Calculated properties

Formula & Symmetry & Case & experiment & Theory & Remark & Result \\
\hline
CoPt7 & Fm-3m & +2% biaxial strain in the (001) plane & - & PBEsol & doubtful & near-Fermi-level density of states (DOS, window half-width ≈ 0.2 eV) 1.488 states/eV per atom \\
Pt2Sn3 & P21/m & +3% biaxial strain in the (010) plane & - & r2SCAN+rVV10 & - & near-Fermi-level density of states (DOS, window half-width ≈ 0.2 eV) 0.352 states/eV per atom \\
MgZrCu & P4/nmm & - & - & PBEsol & - & elastic tensor component C$_{33}$ 104.4 GPa; elastic tensor component C$_{44}$ 54.80 GPa; ν$_{VRH}$ 0.255; longitudinal wave velocity of the polycrystalline aggregate 4.865 km s⁻¹; transverse elastic wave velocity in the polycrystal 2.791 km s⁻¹; θ$_{D}$ from the mean sound velocity 350.5 K \\
Ge$_{3}$Si$_{2}$C & P3m1 & - & - & LDA & - & theoretical energy band gap 0.00 eV \\
InAl$_{3}$P$_{3}$As & P3m1 & in the GaAl$_{3}$P$_{3}$As lattice & - & r2SCAN & - & elastic tensor component C$_{33}$ 197.2 GPa; elastic tensor component C$_{44}$ 34.09 GPa; ν$_{VRH}$ 0.316; longitudinal wave velocity of the polycrystalline aggregate 6.686 km s⁻¹; transverse elastic wave velocity in the polycrystal 3.469 km s⁻¹; θ$_{D}$ from the mean sound velocity 418.9 K \\
MgMoMn$_{2}$B$_{4}$ & Pmmm & - & - & PBEsol & - & near-Fermi-level density of states (DOS, window half-width ≈ 0.2 eV) 0.518 states/eV per atom; Hill shear modulus 140.4 GPa; E$_{VRH}$ 340.3 GPa; ν$_{VRH}$ 0.211; longitudinal wave velocity of the polycrystalline aggregate 8.013 km s⁻¹; transverse elastic wave velocity in the polycrystal 4.847 km s⁻¹ \\
Ca$_{2}$SnSiP$_{4}$ & I-4 & - & - & HSE06 & - & volume per atom 24.1 Å^3/atom \\
C$_{11}$H$_{17}$NO$_{3}$ & P1 & - & - & r2SCAN+D3(BJ) & - & lattice parameter along the a axis 5.795 Å; lattice parameter b 6.416 Å; c-axis length 8.274 Å; density ρ 1.308 g/cm^3; mean nearest-neighbor separation 1.155 Å \\
TiSi$_{3}$O$_{8}$ & P2/m & - & - & GW (G₀W₀@PBE) & - & theoretical energy band gap 3.32 eV \\
TiNi$_{3}$ & Fm-3m & - & - & PBEsol & doubtful: the cell is unstable against strain in DFT & elastic tensor component C$_{11}$ 121.0 GPa; elastic tensor component C$_{12}$ 245.9 GPa; elastic tensor component C$_{44}$ 124.8 GPa \\
Fe$_{7}$Al & I4/mmm & (001)-plane biaxial strain: +2.4% & - & HSE06 & - & theoretical energy band gap 0.00 eV \\
RuPt & P4/mmm & strained +1.12% in shear between [001] and [100] & - & r2SCAN & - & near-Fermi-level density of states (DOS, window half-width ≈ 0.2 eV) 1.331 states/eV per atom; Fermi velocity averaged over the Fermi surface 4.877 10⁵ m/s; ΔE vs. the undeformed cell 1.240 meV/atom; σ$_{shear}$ 2.403 GPa \\
Ga$_{7}$Bi$_{2}$ & P-31m & - & - & LDA & - & near-Fermi-level density of states (DOS, window half-width ≈ 0.2 eV) 0.454 states/eV per atom \\
MoIrCo5Al & Amm2 & -0.5% biaxial strain in the (100) plane & - & PBEsol & - & ΔE vs. the undeformed cell 1.063 meV/atom; mean in-plane stress σ$_{∥}$ (positive = tensile) -2.687 GPa \\
YFeIrSi2 & I-4m2 & -1% biaxial strain in the (001) plane & - & HSE06 & - & near-Fermi-level density of states (DOS, window half-width ≈ 0.2 eV) 0.286 states/eV per atom; ΔE vs. the undeformed cell 3.556 meV/atom; mean in-plane stress σ$_{∥}$ (positive = tensile) -3.723 GPa \\
TiCo4Cu & F-43m & - & - & revTPSS & doubtful: it includes the strain energy of another functional's geometry & formation energy per atom -0.08 eV per atom \\
MoSnS$_{4}$ & Pmmn & - & - & r2SCAN-L & doubtful: it includes the strain energy of another functional's geometry & formation energy per atom -0.42 eV per atom \\
CaCdV2O7 & C2 & - & - & HSE06 & - & volume per atom 14.5 Å^3/atom \\
post-aragonite CaCO3 & Pmmn & - & - & PBEsol & doubtful & harmonic mean of the directional hole effective masses 1.353 m0 \\
C12H10Cl2ZnN2O4 & P-1 & - & - & vdW-DF-cx & - & effective mass of electrons 2.46 m0 \\
Au3VSSe3 & R3m & - & - & HSE12s & - & theoretical E$_{g}$^dir 1.639 eV; harmonic mean of the directional hole effective masses 0.421 m0; Hill shear modulus 15.46 GPa; E$_{VRH}$ 40.04 GPa; elastic tensor component C$_{11}$ 50.86 GPa; elastic tensor component C$_{12}$ 20.91 GPa \\
Mn$_{3}$As & Cmcm & - & - & MACE-MPA-0 (machine-learned potential) & not the ground state & formation energy per atom -0.18 eV per atom \\
RhPd & I41/amd & - & - & MACE-MPA-0 (machine-learned potential) & - & formation energy per atom 0.08 eV per atom \\
sphalerite ZnSe & - & - & longitudinal speed of sound = 4.27 km/s (298 K), transverse speed of sound = 2.46 km/s, Debye temperature = 271.7 K (calorimetric, extrapolated to 0 K) & PET-MAD-S 1.6 (machine-learned potential) & - & longitudinal wave velocity of the polycrystalline aggregate 4.375 km s⁻¹; transverse elastic wave velocity in the polycrystal 2.393 km s⁻¹; θ$_{D}$ from the mean sound velocity 280.5 K \\
ZnNbVO$_{6}$ & Cm & [100] axis strained uniaxially by -1% & - & HSE06 & - & lattice parameter along the a axis 9.446 Å; lattice parameter b 3.659 Å; c-axis length 6.568 Å; density ρ 4.814 g/cm^3; mean nearest-neighbor separation 1.793 Å; shortest O–X distance (X in the first shell) 1.609 Å \\
BaSr$_{2}$AlO$_{4}$F & I4/mcm & - & - & PBEsol & - & effective mass of electrons 0.38 m0 \\
Na$_{4}$MgSi$_{2}$Se$_{6}$ & C2 & [100] axis strained uniaxially by -2% & unstrained Na4MgSi2Se6 (C2): band gap = 2.85 eV (UV-vis-NIR diffuse reflectance) & B1WC & - & theoretical E$_{g}$^dir 3.790 eV \\
Ti$_{3}$Mo$_{2}$C$_{2}$N$_{3}$ & R3m & P = 5 GPa & - & HSE06 & - & theoretical energy band gap 0.00 eV \\
Ga4TeSe3 & R3m & - & - & r2SCAN+D3(BJ) & doubtful & effective mass of electrons 0.30 m0 \\
Ti$_{5}$Ge & P-62m & - & - & PBEsol & - & volume per atom 16.0 Å^3/atom \\
Ca$_{3}$LuNP$_{2}$ & Immm & - & - & PBEsol & - & volume per atom 21.1 Å^3/atom \\
MnFe$_{2}$PtPd$_{2}$ & C2/m & - & - & PBEsol & - & magnetic moment 1.75 μB/atom \\